First-principles data

At the G0W0+BSE level, MgSnO3 (space group P21/m) (on the lattice of MgGeO3) shows a refractive index at 589 nm including excitonic effects of 1.904. According to evGW0@r²SCAN, monoclinic ordered Al0.5In0.5VO4 (space group #12) has a computed E_gap of 5.88 eV. According to PET-OMat-S (machine-learned potential), rhombohedral Y2Sc2AlN5 (space group #166) has a c44 of 112.1 GPa, a ν_H of 0.243, an isotropic aggregate V_P of 8.050 km s⁻¹, a v_t (polycrystal) of 4.689 km s⁻¹ and a θ_D from elastic constants of 673.4 K. According to r²SCAN, L12 PdCu3 (space group #221) (at 3 GPa) has a volume of 12.2 Å³ per atom. When PdCu3 (Pm-3m) at ambient pressure is measured, the volume is 12.56 Å³/atom (diffraction). According to r²SCAN+rVV10, hexagonal TiPdGe (space group #189) has a ΔH_f of -0.73 eV atom⁻¹. According to vdW-DF-cx, monoclinic HgCN2 (mercuric cyanamide) (space group #14) (under biaxial strain of -3% in the (010) plane) has a computed E_gap of 1.81 eV. According to PET-OMat-S (machine-learned potential), BaZn4GeSi2 (space group P4/mmm) has a Hill-averaged shear modulus G_H of 38.95 GPa, a VRH Young's modulus of 95.95 GPa, a c11 of 101.9 GPa, a c12 of 41.38 GPa, a c13 of 34.89 GPa and a c33 of 110.8 GPa. At the r²SCAN level, Sc6In3PN2 (space group C2/m) shows an average nearest-neighbor distance around N (CN = 6) of 2.262 Å and an average nearest-neighbor distance around P (CN = 6) of 2.495 Å. At the r²SCAN level, Z-phase TaCrN (space group #129) (under biaxial strain of +0.75% in the (001) plane) shows a softest optical mode frequency at q = 0 (negative if unstable) of 109.4 cm-1. According to DD-r²SCANH, BaSrAuAs (space group F-43m) has a computed E_gap of 0.94 eV. According to PBEsol, trigonal Mo3SnS7Te (space group #156) (+1% [1-100] uniaxial strain) has a D(E) averaged from about 0.4 eV below to about 0.4 eV above E_F of 0.104 states/eV per atom. At the LDA level, triclinic PCl2Br (space group #1) (keeping the AsCl2Br lattice) shows a softest optical mode frequency at q = 0 (negative if unstable) of 53.26 cm-1. At the r²SCAN level, Zn7S4Te3 (space group R3m) shows a ΔH_f of -0.73 eV atom⁻¹. At the PBEsol level, ZrPd6Pt2 (space group Immm) shows a D(E) averaged from about 0.4 eV below to about 0.4 eV above E_F of 0.874 states/eV per atom, a Hill-averaged shear modulus G_H of 76.02 GPa, a VRH Young's modulus of 204.2 GPa, a largest normal-mode wavenumber at the simulation cell's Brillouin-zone center of 206.8 cm-1, a formation energy referenced to the I4/mmm phases of ZrPt8 and ZrPd8 of -7.291 meV per atom and a ν_H of 0.343. According to PBEsol, tetragonal Ti4RhPd (space group #123) has a bulk elastic modulus of 165 GPa. According to r²SCAN, EuGe2-type barium silicide (at 6 GPa) has a volume of 23.3 Å³ per atom. In the lab, BaSi2 (P-3m1) at ambient pressure shows a volume of 25.20 Å³/atom (diffraction). At the HSE06 level, tetragonal NaMgPO4 (sodium magnesium orthophosphate) (space group #82) (at 20 GPa) shows a computed E_gap of 7.65 eV. According to PET-MAD-S 1.6 (machine-learned potential), rhombohedral Cd7S5Te2 (space group #160) has a c44 of 13.61 GPa, a ν_H of 0.362, an isotropic aggregate V_P of 3.780 km s⁻¹, a v_t (polycrystal) of 1.756 km s⁻¹ and a θ_D from elastic constants of 194.1 K. According to optB88-vdW, tetragonal BaPdGeSi2 (space group #107) has a D(E) averaged from about 0.2 eV below to about 0.2 eV above E_F of 0.364 states/eV per atom. At the r²SCAN+D3(BJ)-ATM level, tetragonal ScTaO4 (scandium orthotantalate) (space group #88) shows a softest optical mode frequency at q = 0 (negative if unstable) of 79.12 cm-1, a mean electronic dielectric constant ε_∞ of 4.925, a n_∞ (orientational average) of 2.219 and a birefringence Δn (n_e − n_o) of -0.104. According to HSE06, orthorhombic ordered Hf0.5Ti0.5GeO4 (space group #35) has a computed E_gap of 3.58 eV. According to HSE06, monoclinic ordered GaP0.8Sb0.2 (space group #8) has a volume of 21.9 Å³ per atom. At the PET-MAD-S 1.6 (machine-learned potential) level, rhombohedral Y2PbSnO6 (space group #148) (remark: without LO-TO splitting) shows an ω_max(Γ) of 638 cm-1. At the r²SCAN level, cubic Ba2CrTeO6 (space group #225) (remark: without LO-TO splitting) shows an ω_max(Γ) of 537 cm-1.